First-principles data

[HSE06+D3] 2H β-gallium(II) selenide: calculated band gap = 1.7 eV; vs expt.: band gap 1.92 eV (powder, diffuse reflectance)
[DFT-r2SCAN] hexagonal nickel monosulfide: formation energy = -0.5 eV/atom; vs expt.: formation enthalpy -92.8 kJ/mol, or -0.481 eV/atom (NiAs type, 298 K)